Calculated properties

GeSi (P2$_1$) by HSE06 -> calculated direct gap E$_g$^dir 1.12 eV
Ti$_3$Pd$_2$CuO (Fd-3m) by r2SCAN, from the Fermi surface -> mean free-carrier plasma frequency ω$_{pl}$ 2.33 eV
Ti3MoC4 (Cmmm) by r²SCAN -> formation energy per atom -0.77 eV atom⁻¹
X1-La$_2$SiO$_5$ by HSE06 -> calculated direct gap E$_g$^dir 6.30 eV
α-quartz GeO2 (P3121) by r²SCAN -> κ$_{lat}$ along the a axis at 300 K from the phonon Boltzmann equation in r2SCAN 4.91 W m⁻¹ K⁻¹, κ$_{lat}$,b (300 K, BTE, r2SCAN) 4.91 W m⁻¹ K⁻¹, κ$_L$ along c at 300 K (r2SCAN-BTE) 10.60 W m⁻¹ K⁻¹, thermal-conductivity-weighted median phonon mean free path at 300 K from r2SCAN BTE calculations 32.5 nm, isotopically pure average lattice thermal conductivity at 300 K (r2SCAN, BTE) 6.90 W m⁻¹ K⁻¹, four-phonon scattering fraction for heat-carrying modes at 300 K from the Boltzmann transport equation with r2SCAN 26.0 %; vs experimental value: GeO2 (P42/mnm): thermal conductivity = 52.9 W/(m K) (film, 1100 nm, along c, 300 K, time-domain thermoreflectance)
Lu5Zr3Co16 (P-43m) by r²SCAN -> net magnetic moment μ 0.64 Bohr magnetons per atom
LiN (Pnma) by r²SCAN -> orientationally averaged coefficient of linear thermal expansion α$_L$ at 300 K from fully quasiharmonic r²SCAN calculations 27.6 ppm/K, fraction of the positive contribution to thermal expansion canceled by modes with negative Grüneisen parameters at 300 K (r2SCAN) 0.00 %, Young's modulus × (r2SCAN average linear CTE at 300 K)² 77.0 J/(m³ K²)
YRhSe2S (Pnma) by HSE06+D3 -> formation energy per atom -1.52 eV atom⁻¹
spinel CdAl$_2$S$_4$ by G0W0@r2SCAN (with r2SCAN's spin-orbit coupling added) -> calculated spin-orbit-corrected G0W0 minimum direct gap 4.09 eV, calculated offset of the smallest direct gap above the band gap in G0W0 with SOC 0.00 eV
Bi$_3$Ir$_8$Sb$_5$Se$_6$S$_2$ (P1) by r2SCAN with the gap of HSE06, with independent particles -> extinction coefficient κ of the film at a wavelength of 365 nm 2.38, refractive index n of the film at 365 nm 4.07
Cd$_2$In$_6$Sn$_2$AsP$_9$ (P1) by HSE06 -> calculated direct gap E$_g$^dir 1.19 eV
ZrCuSiAs-type LaMnAsO, temperature: 300 by Boltzmann equation in r2SCAN (remark: without scattering by spins) -> isotropic average of the lattice thermal conductivity tensor at 300 K (Boltzmann transport, r2SCAN meta-GGA) 10.67 W m⁻¹ K⁻¹, lattice thermal conductivity along the least conductive direction at 300 K (r2SCAN) 4.92 W m⁻¹ K⁻¹, maximum-to-minimum directional phonon thermal conductivity ratio at 300 K from the r²SCAN functional 2.8